According to HSE06 with spin-orbit coupling, PbSe3Tl4 in I4/mcm has a theoretical band gap Eg of 0.00 eV. Experiment gives PbSe3Tl4 (tetragonal, P4/ncc) a band gap of 0.34 eV (single crystal, ellipsometry / UV-vis diffuse reflectance).

At the r2SCAN level, AlMgMnS4 in Imma shows a crystal density of 2.91 g/cc, an energy relative to competing phases of 42 meV per atom, a cohesive energy Ec of 4.13 eV/atom and an electronic density of states at the Fermi level N(EF) of 0.22 per eV per atom.